Cd₂Mg₂S₃Te (Cmmm, #65) / DFT (r2SCAN) / volume: 21.3 Å³/atom
Ba2Zn4Bi3P (C222) / MACE-MPA-0 (machine-learned potential) (remark: doubtful: it relaxed to a cell whose proportions differ from the given one's by over 8%) / volume: 26.8 Å³/atom
CaGa2S2Se2 (Cccm) / r2SCAN+rVV10 / volume: 23.3 Å³/atom
SnAg₂S₂Se (Cmc2₁, #36) / PET-OMat-S (machine-learned potential) / volume: 26.2 Å³/atom
AuPtRuV (Pmmm, #47) / DFT (PBEsol) / volume: 14.5 Å³/atom
orthorhombic SiS2 (Ibam) / r2SCAN+D3(BJ) / volume: 24.1 Å³/atom; vs observed: volume 24.96 Å³/atom (diffraction)
GaSF (R3m, #160), at 4 GPa / rVV10 / volume: 17.8 Å³/atom
Li2Ga2SeTe3 (C2) / DFT (LDA) / volume: 26.6 Å³/atom